Q: What does r²SCAN+rVV10 give for chalcopyrite BeGeN2?
A: The V/N is 9.2 A^3/atom.

Q: What does r²SCAN+rVV10 give for In3ClF2 [P21/m]?
A: The V/N is 22.0 A^3/atom.

In experiments on MoB (I41/amd), the volume is 10.23 Å³/atom (diffraction).
Task: estimate the r2SCAN result for beta-MoB [Cmcm].
Answer: V/N 10.3 A^3/atom

Q: What does r2SCAN give for InLu3O [Pm-3m]?
A: The V/N is 19.9 A^3/atom.

Q: What does r2SCAN give for Mg2S2SeZn [Cmc21]?
A: The V/N is 22.8 A^3/atom.

Task: estimate the r²SCAN+rVV10 result for GaInO6Te [P321].
Answer: V/N 11.2 A^3/atom

Task: estimate the r2SCAN result for Ta2Si [P6222].
Answer: V/N 16.0 A^3/atom

Q: What does r2SCAN give for Ba4O12PbSnTi2 [P4/mmm]?
A: The V/N is 13.8 A^3/atom.

Task: estimate the r2SCAN result for ErIrOs [Imma].
Answer: V/N 17.6 A^3/atom

Task: estimate the r2SCAN result for Ni2TaAl [Fm-3m].
Answer: V/N 13.1 A^3/atom

Q: What does r2SCAN give for In2O7Zn4 [P63/mmc]?
A: The V/N is 12.6 A^3/atom.

As measured, NNb (Fm-3m) has a volume of 10.52 Å³/atom (diffraction).
Q: What does r2SCAN give for NNb [P-6m2]?
A: The V/N is 10.7 A^3/atom.

In experiments on Ca2SnO4 (Pbam), the volume is 13.02 Å³/atom (diffraction).
Q: What does r2SCAN give for Ca2SnO4 [Pbam]?
A: The V/N is 13.0 A^3/atom.

Q: What does r2SCAN give for LiC6 [P6/mmm]?
A: The V/N is 8.4 A^3/atom.

Task: estimate the r2SCAN result for C2Nb4P3SnTa2 [P-6m2].
Answer: V/N 15.1 A^3/atom

In experiments on Ca2O7Sb2 (Fd-3m), the volume is 12.27 Å³/atom (diffraction).
Q: What does r2SCAN give for weberite Ca2O7Sb2?
A: The V/N is 12.7 A^3/atom.

Q: What does r2SCAN give for LiOZr3 [Pm-3m]?
A: The V/N is 17.7 A^3/atom.

Task: estimate the r2SCAN result for Zr2Ta2GeB6 [P-6m2].
Answer: V/N 11.1 A^3/atom

Q: What does r2SCAN give for Nb5S4 [I4/m]?
A: The V/N is 17.3 A^3/atom.

When BLuO3 (R-3c) is measured, the volume is 11.31 Å³/atom (diffraction).
Task: estimate the r2SCAN result for BLuO3 [P31].
Answer: V/N 10.3 A^3/atom

Task: estimate the r2SCAN result for GaHf2N [P63/mmc].
Answer: V/N 15.4 A^3/atom

Task: estimate the r2SCAN result for inverse spinel Mg2SnO4 [Imma].
Answer: V/N 11.5 A^3/atom

Q: What does r2SCAN give for BeZn2P2 [P42/nmc]?
A: The V/N is 16.2 A^3/atom.

Q: What does r2SCAN give for Os4Si2Y [P42/mnm]?
A: The V/N is 15.5 A^3/atom.